With r²SCAN+rVV10, we obtain for Br incorporated on the S sublattice in CuBiSCl2 in Cmcm (25% Br-doped) a theoretical largest energy gap near the Fermi level of 0.638 eV and a theoretical E_gap (HOMO-LUMO) of 0.000 eV. In the lab, undoped CuBiSCl2 (Cmcm) shows a band gap of 1.44 eV (polycrystal, optical transmission).
Calculations on PdAuSn8 in C222 with MACE-MPA-0 (machine-learned potential) (remark: without LO-TO splitting) yield an ω_max(Γ) of 138 1/cm.
Calculations on the (11-20) surface of Ga5PAs4 in R3m (4.0 Å thick film) with DFT-PBE yield an E_vac − E_VBM of 5.29 eV.
With DFT-PBEsol, we obtain for the (110) surface of B2 NiAl in Pm-3m (12.3 Å thick film) a density of states within about 0.2 eV of the Fermi energy of 0.493 states/eV per atom.
With DFT-PBEsol, we obtain for ZrCuSiAs in P4/nmm an a-axis lattice constant of 3.640 Å and a unit-cell parameter c of 9.513 Å. When it is measured, a = 3.661, c = 9.604 Å (powder X-ray diffraction).
With MACE-MPA-0+D3(BJ) (machine-learned potential), we obtain for a sheet of WMoSe4 in Pmmn (2 layers) an energy of cleavage of 0.50 J/m2.
With AM05, we obtain for the (100) surface of BaCaZr2O6 in Imm2 (5.8 Å thick film) (remark: doubtful: it includes the strain energy of another functional's geometry) an E_surf of 0.97 J/m2.
Calculations on Mg2SnSiN4 in I-4 with DFT-PBEsol yield a C13 of 131.2 GPa, a C33 of 185.5 GPa, a C44 of 124.3 GPa, a Poisson's ratio νH in the Hill approximation of 0.284, an aggregate compressional wave velocity VP of 7.712 km s⁻¹ and a vt (polycrystal) of 4.233 km s⁻¹.
With r²SCAN+D3(BJ), we obtain for a freestanding sheet of SnSiS2Se2 in Pm (layer count 1) a theoretical lowest direct band-gap energy E_dir of 1.000 eV.
With DFT (LDA), we obtain for YCuCoP2 in I-4m2 (remark: doubtful: it includes the strain energy of another functional's geometry) a formation energy of -0.89 eV/atom.
Calculations on a freestanding sheet of SnSSe in P3m1 (layer count 1) with LAK (remark: doubtful) yield an EA of 5.19 eV.
Calculations on a neutral Ca vacancy in CaAg in Cmcm (24 atoms per supercell) with DFT-PBE yield a density of states within about 0.4 eV of the Fermi energy of 0.507 states/eV per atom.
With optB86b-vdW, we obtain for Pt incorporated on the Cu sublattice in Au3Cu in Cmmm (25% Pt-doped) a density of states within about 0.4 eV of the Fermi energy of 0.303 states/eV per atom.
Calculations on Hf3SnSe2S6 in C2/m with revPBE (remark: doubtful: it includes the strain energy of another functional's geometry) yield an enthalpy of mixing ΔH_mix from the P-3m1 end members Sn2SeS3 and Hf2SeS3 of 37.62 meV/atom.
Calculations on Na2TiMoO6 in R3 with DFT-PBEsol yield an electron effective mass m* of 1.09 m_0.
Calculations on W3S5Se in Cm with r²SCAN+D3(BJ) yield an a-axis lattice constant of 12.66 Å, a lattice constant b of 3.192 Å, a unit-cell parameter c of 9.685 Å, a volumetric mass density of 7.918 g cm⁻³, a mean nearest-neighbour distance of 2.417 Å and a lattice angle β of the conventional cell of 122.1 degrees.